| Formula | Space group | Case | observed | Method | Remark | Top optical phonon [cm-1] |
|---|---|---|---|---|---|---|
| Hg3SSeTe | P3m1 | - | - | PBEsol | without LO-TO splitting | 258 |
| NbP | I41md | (001)-plane biaxial strain: +2.25% | unstrained NbP (non-centrosymmetric body-centred tetragonal (NbAs type), I41md): highest zone-centre phonon = 389.2 cm⁻¹ (single crystal, 300 K, polarized micro-Raman) | r²SCAN | without LO-TO splitting | 384 |
| Sb2Se2Te | R-3m | (0001)-plane biaxial strain: +3% | - | PET-OMat-S+D3(BJ) (machine-learned potential) | without LO-TO splitting | 168 |
| WMoS2Te2 | P-6m2 | -1% uniaxial strain along [0001] | - | PBE+D3(BJ) | without LO-TO splitting | 431 |
| Ag3Pd2 | P4/mmm | - | - | LDA | without LO-TO splitting | 200 |
| α-cristobalite SiO2 | P41212 | - | highest zone-centre phonon = 1196 cm⁻¹ (powder, infrared spectroscopy) | LDA | without LO-TO splitting | 1147 |
| Pb2CdCl6 | P3m1 | - | - | rev-vdW-DF2 | without LO-TO splitting | 214 |
| Na3As-type Na3Sb | - | - | - | PBEsol | without LO-TO splitting | 197 |
| tetragonal LaOBiS2 | - | +1.5% strain along [110], no Poisson relaxation | - | PBE+D3(BJ) | without LO-TO splitting | 485 |
| rocksalt ScN | Fm-3m | - | ScN (Fm-3m): highest zone-centre phonon = 340.7 cm⁻¹ (film, spectroscopic ellipsometry) | PBE | without LO-TO splitting | 286 |
| BiNa3 | Fm-3m | - | - | PET-OMat-S (machine-learned potential) | without LO-TO splitting | 147 |
| TiSi3C4 | P3m1 | - | - | GFN1-xTB (tight binding) | without LO-TO splitting | 780 |